Simulation summary

| compound | space group | functional | remark | result | lab value |
|---|---|---|---|---|---|
| C30H30N6O4 | P-1, triclinic | HSE06 | - | theoretical direct band gap 0.54 eV; theoretical energy gap including spin-orbit interaction 0.45 eV; theoretical direct band gap with SOC 0.54 eV | - |
| NaNbO3 (sodium niobate) | R3c, rhombohedral | HSE06 | - | theoretical direct band gap 4.30 eV; theoretical energy gap including spin-orbit interaction 4.27 eV | NaNbO3 (Pbcm): smallest direct gap = 4.45 eV (295 K, spectroscopic ellipsometry), band gap = 3.4 eV (approximate typical value) |
| PaIO6 | R-3 | HSE06 | - | theoretical direct band gap 4.30 eV; theoretical energy gap including spin-orbit interaction 4.06 eV; theoretical direct band gap with SOC 4.21 eV | - |
| Gd3SbO3 | C2/m, monoclinic | HSE06 | - | theoretical direct band gap 1.13 eV; theoretical energy gap including spin-orbit interaction 1.12 eV | - |
| Pr2O2S | P-3m1 | HSE06 | 4f levels left out | theoretical direct band gap 4.52 eV | - |
| K2UPu2S6 | C2/m, monoclinic | HSE06 | - | theoretical direct band gap 2.38 eV | - |
| Sr2ZnMnO2S2 | P3m1 | HSE06 | - | theoretical direct band gap 3.30 eV | - |
| NaLiMnO3 | C2/m | HSE06 | - | theoretical direct band gap 3.82 eV | - |
| In3OCl7 | P3m1, trigonal | HSE06 | - | theoretical direct band gap 4.21 eV; theoretical energy gap including spin-orbit interaction 4.20 eV | - |
| Na2HfSnS4 | P2/m, monoclinic | HSE06 | - | theoretical direct band gap 0.69 eV; theoretical energy gap including spin-orbit interaction 0.47 eV; theoretical direct band gap with SOC 0.69 eV | - |
| CrSn2F6 | P-1, triclinic | HSE06 | - | theoretical direct band gap 3.17 eV; theoretical energy gap including spin-orbit interaction 3.11 eV | - |
| BeSeO3·H2O | P212121, orthorhombic | r2SCAN | - | theoretical direct band gap 5.45 eV | - |
| C2H7GdO8S | P-1, triclinic | HSE06 | - | theoretical direct band gap 6.80 eV | - |
| Tl2DyScS4 | P2/m, monoclinic | HSE06 | 4f levels left out | theoretical direct band gap 2.04 eV; theoretical energy gap including spin-orbit interaction 1.38 eV; theoretical direct band gap with SOC 1.99 eV | - |
| SmGdO2S | P3m1, trigonal | HSE06 | 4f levels left out | theoretical direct band gap 4.21 eV | - |
| HgCrIrO6 | C2, monoclinic | HSE06 | - | theoretical direct band gap 0.69 eV | - |
| KNaTeCl6 | P312 | HSE06 | - | theoretical direct band gap 3.87 eV; theoretical energy gap including spin-orbit interaction 3.43 eV; theoretical direct band gap with SOC 3.48 eV | - |
| WMoS4 | Amm2 | HSE06 | - | theoretical direct band gap 2.14 eV; theoretical energy gap including spin-orbit interaction 1.50 eV; theoretical direct band gap with SOC 1.95 eV | Mo0.5W0.5S2 (alloy, P63/mmc): smallest direct gap = 1.86 eV (300 K, A exciton transition energy, exciton binding not added); WMoS4 (alloy, P63/mmc): band gap = 1.4 eV (photoluminescence at ambient conditions) |
| NaCuMnTe2 | P3m1, trigonal | HSE06 | - | theoretical direct band gap 2.02 eV; theoretical energy gap including spin-orbit interaction 1.70 eV | - |
| BiMgCrO5 | P21/c, monoclinic | HSE06 | - | theoretical direct band gap 1.84 eV; theoretical energy gap including spin-orbit interaction 1.84 eV | - |
| Fr5USe5 | C2/m, monoclinic | r2SCAN+rVV10 | - | theoretical direct band gap 1.11 eV; theoretical energy gap including spin-orbit interaction 0.95 eV | - |
| KLiSiAs2 | C2/m, monoclinic | HSE06 | - | theoretical direct band gap 0.74 eV; theoretical energy gap including spin-orbit interaction 0.56 eV | - |
| Cs2MnTe2 | Ibam, orthorhombic | HSE06 | - | theoretical direct band gap 3.35 eV; theoretical energy gap including spin-orbit interaction 3.03 eV | - |
| Sr2HCl2F | P-4m2, tetragonal | HSE06 | - | theoretical direct band gap 5.58 eV; theoretical energy gap including spin-orbit interaction 5.58 eV | - |